Computed values

1. zinc selenide, biaxially strained by +2.4% in the (001) plane: PBEsol0 calculated smallest direct gap 2.487 eV [expt.: unstrained ZnSe (F-43m): band gap 2.82 eV]
2. MgZnO2 (P3m1), +1.6% uniaxial strain along [0001], other dimensions held: HSE06@PBE calculated band-gap energy 3.4 eV [expt.: MgZnO2 (alloy, P63mc): band gap 4.5 eV (film)]